First-principles data

compound	symmetry	system	theory	remark	result	measured
zinc-blende gallium antimonide	-	-	DFT (PBE)	-	polycrystalline shear modulus in the Voigt-Reuss-Hill approximation 28.45 GPa; Young's modulus (Voigt–Reuss–Hill average) 70.44 GPa; second-order elastic constant C11 71.89 GPa; second-order elastic constant C12 31.29 GPa; second-order elastic constant C44 35.66 GPa; ν_VRH 0.238	shear modulus = 34.2 GPa (isotropic average of measured elastic constants), Young's modulus = 85 GPa (polycrystal, 298 K), C11 = 88.5 GPa (single crystal, 298 K, adiabatic), C12 = 40.26 GPa (zincblende, 298 K), C44 = 43.25 GPa, Poisson's ratio = 0.248 (isotropic average of measured elastic constants)
ZrWMo intermetallic	No. 74	-	LDA (VWN)	-	computed Eg 0.00 eV	-
In3GaSbP3	No. 160	-0.5% biaxial strain in the (0001) plane	DFT (PBE)	-	lowest zone-centre optic mode frequency (negative when imaginary) 54.69 1/cm	-
hcp nickel	-	-	PW91	-	lowest zone-centre optic mode frequency (negative when imaginary) 141.0 1/cm	-
indium gallium selenide InGaSe2	No. 160	-	MACE-MPA-0+D3(BJ) (machine-learned potential)	-	average volume per atom 27.1 Å³ per atom	-
K2PdC2	P-3m1	on the lattice of Rb2PdC2	PET-OMAD-S (machine-learned potential)	-	polycrystalline shear modulus in the Voigt-Reuss-Hill approximation 12.97 GPa; Young's modulus (Voigt–Reuss–Hill average) 33.42 GPa; second-order elastic constant C11 24.71 GPa; second-order elastic constant C12 8.44 GPa; second-order elastic constant C13 5.68 GPa; second-order elastic constant C33 239.2 GPa	-
trigonal selenium	-	+2% uniaxial strain along [0001], other dimensions held	r2SCAN+rVV10	doubtful: it relaxed to a cell whose proportions differ from the given one's by over 8%	computed Eg 0.87 eV	unstrained Se (P3121): band gap = 1.8 eV (298 K)
Pb2SSe	No. 156	-	PET-OMat-S (machine-learned potential)	without LO-TO splitting	highest optical phonon frequency at Γ 151 1/cm	-
calcium bismuth niobium oxide Ca2BiNbO6	No. 87	-	DFT (PBE)	-	average volume per atom 14.4 Å³ per atom	-
tungsten diphosphide (WP2)	No. 36	-1% biaxial strain in the (100) plane	DFT (PBE)	-	density of electronic states g(E) within roughly 0.2 eV on either side of the Fermi level 0.192 states/eV per atom; E_strained − E_unstrained 3.982 meV atom⁻¹; avg. in-plane stress (+ = tension) -4.324 GPa	-
Ti3Ir3GeSi2	P-6	-1% biaxial strain in the (0001) plane	rSCAN	-	density of electronic states g(E) within roughly 0.2 eV on either side of the Fermi level 0.595 states/eV per atom	-
scandium aluminum gallium nitride Sc4AlGaN6	No. 12	-	PET-OMat-S (machine-learned potential)	-	average volume per atom 10.8 Å³ per atom	-
3C-silver	-	-	EAM (force field)	-	average volume per atom 17.1 Å³ per atom	volume = 16.87 Å³/atom (diffraction)
lithium barium phosphide LiBaP	No. 187	on the lattice of LiBaAs	PBE+D3	-	computed Eg 0.77 eV	-
LaTaN2O	No. 69	-1% uniaxial strain along [010]	r2SCAN meta-GGA	-	computed Eg 0.99 eV	unstrained LaTaN2O (phase not stated): optical gap = 2.0 eV (powder, diffuse reflectance onset)
SrLaZnSbO6	F-43m	-	DFT (PBE)	-	calculated density 6.446 g/cm^3; mean NN distance 2.163 angstrom; a-axis length 8.068 angstrom; average nearest-neighbor distance at the 6-coordinate Sb site 1.981 angstrom	-
hafnium molybdenum nitride Hf2MoN3	No. 164	-	DFT (PBE)	-	density of electronic states g(E) within roughly 0.2 eV on either side of the Fermi level 0.483 states/eV per atom	-
SbNbO4	No. 14	-	DFT (PBEsol)	-	formation energy -2.20 eV per atom	-
tungsten phosphide (WP)	No. 187	-	DFT (PBE)	-	average volume per atom 14.7 Å³ per atom	WP (Pnma): volume = 14.39 Å³/atom (diffraction)
tantalum niobium oxide TaNbO5	No. 12	C2/m order with 100% unlike pairs	r2SCAN meta-GGA	-	energy difference ΔE with respect to the C2/m arrangement having 0% dissimilar-atom pairs 1.262 meV atom⁻¹	-
LiBi intermetallic	No. 123	+2.4% uniaxial strain along [100]	DFT (PBEsol)	-	largest Li–ligand distance in the first coordination shell 3.410 angstrom	-
chromium tribromide (CrBr3)	-	2D sheet	DFT (PBE)	-	a-axis length 6.440 angstrom; mean NN distance 2.520 angstrom; geometric thickness (center to center of the outermost atoms) 2.876 angstrom	-
NiCu intermetallic	No. 59	-	DFT-LDA	-	magnetic moment 0.08 μ_B/atom	-
bismuth aluminum oxide BiAlO3	No. 140	at 16 GPa	MACE-MPA-0+D3(BJ) (machine-learned potential)	-	average volume per atom 10.2 Å³ per atom	-